Calculated properties

formula; space group; system; theory; result; experiment
Al2 Ga1 N3; Imm2; -; r²SCAN; "lattice constant a 3.122 Å; lattice constant b 9.364 Å; lattice constant c 4.409 Å; density 4.270 g/cm³; mean distance to the nearest neighbour 1.896 Å"; -
Hf1 N2 W3; P4mm; -; r²SCAN; "lattice constant a 3.106 Å; lattice constant c 7.821 Å; density 16.69 g/cm³; mean distance to the nearest neighbour 2.179 Å"; -
C6H6N2O4S; Cc; -; HSE06+D3; "lattice constant a 7.350 Å; lattice constant b 14.45 Å; lattice constant c 7.268 Å; density 1.744 g/cm³; mean distance to the nearest neighbour 1.179 Å; β of the conventional cell 93.51 °"; -
Rh6 Sb1 Ta1; P4/mmm; -3.6% uniaxial deformation along [110]; r²SCAN; "lattice constant a 3.831 Å; lattice constant c 7.932 Å; density 13.14 g/cm³; mean distance to the nearest neighbour 2.654 Å; shortest distance from Rh to its first shell of neighbours 2.654 Å; longest distance from Rh to its first shell of neighbours 2.808 Å"; -
Cd1 Pb4 Te5; C2/m; P = 6 GPa; HSE06; "lattice constant a 14.52 Å; lattice constant b 4.393 Å; lattice constant c 10.71 Å; density 8.799 g/cm³; mean distance to the nearest neighbour 3.052 Å; shortest distance from Cd to its first shell of neighbours 2.972 Å"; -
NaRuBiSbO6; R3; +1.2% biaxial strain in the (0001) plane; r²SCAN; "lattice constant a 5.495 Å; lattice constant c 15.22 Å; density 6.891 g/cm³; mean distance to the nearest neighbour 2.081 Å; shortest distance from Na to its first shell of neighbours 2.264 Å; longest distance from Na to its first shell of neighbours 2.264 Å"; -
Al2 Co6 Mg3 Si1; Immm; -; r²SCAN; "lattice constant a 4.055 Å; lattice constant b 5.738 Å; lattice constant c 12.16 Å; density 5.970 g/cm³; mean distance to the nearest neighbour 2.447 Å; shortest distance from Mg to its first shell of neighbours 2.461 Å"; -
Ge2 Si1 Sn2; R3m; -; r²SCAN; "lattice constant a 4.229 Å; lattice constant c 52.23 Å; density 5.059 g/cm³; mean distance to the nearest neighbour 2.540 Å; shortest distance from Si to its first shell of neighbours 2.400 Å; longest distance from Si to its first shell of neighbours 2.595 Å"; -
Ti3Pt3Ge2Si; Imm2; -; r²SCAN; "lattice constant a 4.186 Å; lattice constant b 12.57 Å; lattice constant c 5.924 Å; density 9.614 g/cm³; mean distance to the nearest neighbour 2.539 Å; shortest distance from Pt to its first shell of neighbours 2.513 Å"; -
Eu1 O6 Sr1 Ti2; I4̄2m; biaxially strained by -1.5% in the (001) plane; PBEsol; "lattice constant a 5.375 Å; lattice constant c 7.931 Å; density 6.253 g/cm³; mean distance to the nearest neighbour 2.059 Å; shortest distance from Eu to its first shell of neighbours 2.479 Å; longest distance from Eu to its first shell of neighbours 3.032 Å"; -
Mo3SSe5; Cm; -1.5% biaxial strain in the (001) plane; r²SCAN+D3(BJ); "lattice constant a 12.83 Å; lattice constant b 3.233 Å; lattice constant c 9.937 Å; density 6.750 g/cm³; mean distance to the nearest neighbour 2.476 Å; shortest distance from Mo to its first shell of neighbours 2.400 Å"; -
Co1 Ir1 Mo1; P2₁/m; -; PBEsol; "lattice constant a 4.592 Å; lattice constant b 4.214 Å; lattice constant c 4.651 Å; density 14.69 g/cm³; mean distance to the nearest neighbour 2.556 Å; β of the conventional cell 119.3 °"; -
Cu3 Ta1; Fm3̄m; -; r²SCAN; "lattice constant a 5.927 Å; density 11.86 g/cm³; mean distance to the nearest neighbour 2.566 Å"; -
Cu2 Rb2 S4 Ti1; P4₂/mcm; biaxially strained by +0.5% in the (001) plane; r²SCAN; "lattice constant a 5.620 Å; lattice constant c 13.24 Å; density 3.766 g/cm³; mean distance to the nearest neighbour 2.561 Å; shortest distance from Ti to its first shell of neighbours 2.276 Å; longest distance from Ti to its first shell of neighbours 2.276 Å"; unstrained Cu2 Rb2 S4 Ti1 (P42/mcm): a = 5.605, c = 13.154 Å (153 K, X-ray diffraction)
O7 Si2 V1 Zr1; C2; without spin polarization; r²SCAN; "lattice constant a 6.470 Å; lattice constant b 8.000 Å; lattice constant c 4.912 Å; density 4.113 g/cm³; mean distance to the nearest neighbour 1.700 Å"; -
K2AgAuS2; P-6m2; P-6m2 order with 0% unlike pairs; PBEsol; "lattice constant a 4.265 Å; lattice constant c 9.244 Å; density 5.100 g/cm³; mean distance to the nearest neighbour 2.764 Å"; -
α-tungsten trioxide; P4/ncc; +0.75% uniaxial deformation along [001]; PBEsol; "lattice constant a 5.264 Å; lattice constant c 7.892 Å; density 7.042 g/cm³; mean distance to the nearest neighbour 1.835 Å; shortest distance from O to its first shell of neighbours 1.768 Å; longest distance from O to its first shell of neighbours 1.902 Å"; "unstrained WO3 (P21/c): density = 7.16 g/cm³ (crystalline, approximate); unstrained WO3 (P4/ncc): a = 5.288, c = 7.863 Å (diffraction)"
Bi2 Hg1; P3̄m1; -; PBEsol; "lattice constant a 4.499 Å; lattice constant c 5.301 Å; density 11.05 g/cm³; mean distance to the nearest neighbour 3.134 Å"; -
Ir2Rh3Ag; P3m1; -0.75% uniaxial strain along [0001]; r²SCAN; "lattice constant a 2.738 Å; lattice constant c 13.38 Å; density 15.31 g/cm³; mean distance to the nearest neighbour 2.669 Å; shortest distance from Rh to its first shell of neighbours 2.649 Å; longest distance from Rh to its first shell of neighbours 2.857 Å"; -
Cr1 N1 Ti1; P4/nmm; -; r²SCAN; "lattice constant a 2.950 Å; lattice constant c 7.089 Å; density 6.131 g/cm³; mean distance to the nearest neighbour 2.011 Å"; -
Cu2 Sc3 Zn1; P4/mmm; -; r²SCAN; "lattice constant a 3.268 Å; lattice constant c 9.807 Å; density 5.189 g/cm³; mean distance to the nearest neighbour 2.813 Å"; -
As1 B1 Ga1 P1; Pmm2; -; r²SCAN; "lattice constant a 3.547 Å; lattice constant b 3.596 Å; lattice constant c 5.256 Å; density 4.617 g/cm³; mean distance to the nearest neighbour 2.148 Å"; -
vanadium monosulfide; Pnma; biaxially strained by -2.4% in the (010) plane; r²SCAN; "lattice constant a 5.710 Å; lattice constant b 3.283 Å; lattice constant c 5.622 Å; density 5.231 g/cm³; mean distance to the nearest neighbour 2.299 Å; shortest distance from S to its first shell of neighbours 2.299 Å"; "VS (Pnma): a = 5.854, b = 3.31, c = 5.825 Å (diffraction, on the paper's own axes); unstrained VS (phase not stated): density = 4.89 g/cm³ (specific gravity)"
Nb1 Se12 Y6; R3̄; -; r²SCAN; "lattice constant a 12.27 Å; lattice constant c 11.71 Å; density 5.135 g/cm³; mean distance to the nearest neighbour 2.713 Å; shortest distance from Y to its first shell of neighbours 2.792 Å; longest distance from Y to its first shell of neighbours 3.155 Å"; -